Simulation summary

B1 lanthanum monophosphide, at 4 GPa by BLYP -> cell volume per atom 27.8 Å³/atom; vs experiment: LaP (Fm-3m) at ambient pressure: volume = 27.34 Å³/atom (diffraction)
TaWTiRu (F-43m) by AM05 -> cell volume per atom 15.3 Å³/atom
CaMg$_2$ (P6/mmm, no. 191) by DFT-PBEsol -> cell volume per atom 28.1 Å³/atom; vs experiment: CaMg2 (P63/mmc): volume = 28.62 Å³/atom (diffraction)
MgTe (Fm-3m) by PET-MAD-S 1.6 (machine-learned potential) -> cell volume per atom 26.4 Å³/atom; vs experiment: MgTe (P63mc): volume = 33.00 Å³/atom (diffraction)
CrB-type nickel monoboride, at 12 GPa by DFT-r2SCAN -> cell volume per atom 7.6 Å³/atom; vs experiment: NiB (Cmcm) at ambient pressure: volume = 8.02 Å³/atom (diffraction)
AlAg (P4/nmm) by PET-OMAD-S (machine-learned potential) -> cell volume per atom 16.2 Å³/atom; vs experiment: AlAg (R-3m): volume = 17.18 Å³/atom (diffraction)
ordered Na$_{0.5}$Li$_{0.5}$CoO$_2$ (R$\bar{3}$m, no. 166), 1 + 1 superlattice by DFT-PBEsol -> cell volume per atom 8.6 Å³/atom
sodium azide (R$\bar{3}$m, no. 166), +2% uniaxial strain along [0001] by DFT-PBEsol -> cell volume per atom 14.6 Å³/atom
HfWSi (P3m1) by DFT-r2SCAN -> cell volume per atom 17.8 Å³/atom
wurtzite boron monophosphide (P6$_3$mc, no. 186) by PBEsol+D3(BJ) -> cell volume per atom 11.3 Å³/atom; vs experiment: BP (F-43m): volume = 11.77 Å³/atom (diffraction)
rock salt rubidium bromide (Fm$\bar{3}$m, no. 225) by DFT-PBEsol -> cell volume per atom 40.0 Å³/atom; vs experiment: volume = 40.65 Å³/atom (diffraction)
ordered ZnS$_{0.5}$Se$_{0.5}$ (P$\bar{4}$m2, no. 115) by DFT (LDA) -> cell volume per atom 20.2 Å³/atom
B2 LiMg (Pm$\bar{3}$m, no. 221) by DFT-PBEsol -> cell volume per atom 19.9 Å³/atom
CsO3Cl (R3m) by MACE-MPA-0+D3(BJ) (machine-learned potential) -> cell volume per atom 20.4 Å³/atom; vs experiment: volume = 19.67 Å³/atom (298 K, diffraction)
zinc blende gallium monoarsenide by r2SCAN+D4 -> cell volume per atom 22.5 Å³/atom; vs experiment: volume = 22.59 Å³/atom (diffraction)
rock-salt CaSe (Fm-3m) by PET-OMAD-S (machine-learned potential) -> cell volume per atom 25.3 Å³/atom